Calculated properties

Ni3S4 (Fd-3m, cubic) was studied in DFT (LDA), where its mean atomic volume equals 14.2 Å^3/atom. As measured, it has a volume of 16.05 Å³/atom (diffraction).